Benchmark for TaF5 (C2/m)

Density: calculated: r²SCAN+rVV10 5.77 g/cm³ | expt.: 5 g/cm³ (monoclinic, 298 K); 5.2 g/cm³; 5.19 g/cm³ (monoclinic, calculated from X-ray cell); 5.1 g/cm³ (monoclinic)
Formation energy: calculated: r²SCAN+rVV10 -3.488 eV/atom | expt.: -1902 kJ/mol, or -3.285 eV/atom (formation enthalpy, 298 K); -1903.3 kJ/mol, or -3.2877 eV/atom (formation enthalpy, monoclinic, 298 K); -1903.7 kJ/mol, or -3.2884 eV/atom (formation enthalpy, 298 K); -1903 kJ/mol, or -3.288 eV per atom (formation enthalpy, at 298 K)
Volume: calculated: r²SCAN+rVV10 13.23 Å³/atom | expt.: 14.23 Å³/atom (diffraction)